Hf₃N₂O₃ [Cmcm], P = 6 GPa
functional: DFT (PBE)
direction-averaged hole mass mh (harmonic mean): 0.978 mₑ

anatase titania [I4₁/amd]
functional: rev-vdW-DF2
direction-averaged hole mass mh (harmonic mean): 1.425 mₑ
lab value: hole mass = 0.8 m_e (anatase, 298 K)

Zn₃MgO₄ [Cm], ε_biax = +3% in the (001) plane
functional: DFT (PBEsol)
direction-averaged hole mass mh (harmonic mean): 0.562 mₑ

ZnCd₂MgS₄ [Cm], lattice parameters set to MgCd₂ZnSe₄ values
functional: optB88-vdW
direction-averaged hole mass mh (harmonic mean): 0.373 mₑ

orthorhombic GeS [Pnma]
functional: rev-vdW-DF2
direction-averaged hole mass mh (harmonic mean): 0.523 mₑ
lab value: hole mass = 2.44 m_e (orthorhombic layered, along c, 77 K, ARPES)

cesium fluorosilicate [Fm3̄m], lattice parameters set to Tl₂SiF₆ values
functional: rev-vdW-DF2
remark: doubtful
direction-averaged hole mass mh (harmonic mean): 6.284 mₑ

Ge₅Si₁₁ [Pm]
functional: DFT (PBE)
direction-averaged hole mass mh (harmonic mean): 0.161 mₑ

Pb₂SSe [R3̄m]
functional: DFT (PBE)
remark: doubtful
direction-averaged hole mass mh (harmonic mean): 0.128 mₑ